DFT results

compound; symmetry; system; expt.; theory; remark; result
MgFeGaO4 (211) surface; Imma, No. 74; -; -; r2SCAN+U; may be polar; surface energy σ 1.57 J/m^2
Fe2WO6; Pbcn, No. 60; -; -; a search for hops corrected in HSE06 (with a learned potential, which alone relaxed some or all structures); -; E_m (H_i, 3D, HSE06) 1.284 eV
La3Pt4Zn7; Immm; (011) surface; -; r2SCAN; -; work function 3.69 eV
SiS2; P2_1/c, No. 14; -; -; G0W0 with the Bethe-Salpeter equation (from r2SCAN); estimated for the indirect exciton, with the direct one at 4.60 eV; calculated G0W0+BSE optical gap 4.38 eV
GdV2O4; Pnma, No. 62; -; -; HSE06; -; calculated minimum vertical gap between the valence and conduction bands 0.80 eV
W2O3(PO4)2; Pnma, No. 62; -; -; r2SCAN; -; net magnetization 0.00 Bohr magnetons per atom
K2Si (10-17) surface; R-3m, No. 166; -; -; r2SCAN+rVV10; -; surface energy σ 0.31 J/m^2
Rb3In2Bi3; Cmcm, No. 63; -; -; r2SCAN+rVV10; -; bulk elastic modulus 19 GPa
Ba2SmInSe5; Cmc2_1, No. 36; against: water; -; G₀W₀@r2SCAN; 4f levels left out; calculated E_g (G0W0) 2.43 eV
Sc2Cu2Si3 (021) surface; Cmcm, No. 63; -; -; r2SCAN; -; surface energy σ 1.56 J/m^2
SrPt2InGe; P4/nmm, No. 129; -; -; r2SCAN; -; net magnetization 0.00 Bohr magnetons per atom
Mn7F16; R-3, No. 148; -; -; r2SCAN+U; -; "volumetric mass density 3.64 g/cc; energy relative to competing phases 30 meV per atom"
Nb3B2; P4/mbm; (211) surface; Nb3B2 (P4/mbm): work function 3.3 eV (thermionic emission); PBEsol; -; work function 4.00 eV
GdNi2Cd; Pmma, No. 51; -; -; r2SCAN; -; "volumetric mass density 9.12 g/cc; energy relative to competing phases 4 meV per atom; cohesion energy 3.92 eV per atom; DOS at E_F 0.68 per eV per atom"
Sc2OsPb; Fm-3m, No. 225; -; -; r2SCAN; -; bulk elastic modulus 121 GPa
MnPt2Se6; P-31m, No. 162; -; -; r2SCAN+rVV10; -; "shear elastic modulus 25 GPa; E 62 GPa"
Mg(BF4)F; C2/c, No. 15; ion: Ni2+, site: Mg; -; NEVPT2; -; "Ni(II) ³T2 crystal-field band energy 0.68 eV; E(³T_1(F)) of Ni²⁺ 1.42 eV; Ni²⁺ ³A_2 → ³T_1(P) transition energy 3.16 eV"
Nb5Co (010) surface; Cmmm, No. 65; -; -; r2SCAN; on the NbCo side of (010), with the saddle 0.74 eV below the gas; r2SCAN activation energy for H2O dissociation from the gas phase 0.00 eV
monoclinic Ni4B3; -; -; density 7.43 g/cm³ (monoclinic, theoretical density from lattice); r2SCAN; -; "volumetric mass density 7.60 g/cc; energy relative to competing phases -16 meV per atom; cohesion energy 5.59 eV per atom; DOS at E_F 0.39 per eV per atom"
OsSi2; Cmce; (101) surface; -; r2SCAN+rVV10; -; surface energy σ 2.01 J/m^2
ZrCoGe3; Pbcm, No. 57; -; -; r2SCAN; the magnetic order is undecided; net magnetization 0.00 Bohr magnetons per atom
Ba2AgO3; Immm, No. 71; -; -; r2SCAN; -; "volumetric mass density 6.55 g/cc; energy relative to competing phases -44 meV per atom; cohesion energy 4.62 eV per atom"
SrCu4Ga2; I4/mmm, No. 139; -; -; r2SCAN; -; calculated E_g 0.00 eV
Zn3P2S8; I-4m2, No. 119; -; Zn3P2S8 (P-4n2): band gap 3.12 eV (optical); an optimally tuned hybrid with spin-orbit coupling; -; calculated E_g 2.79 eV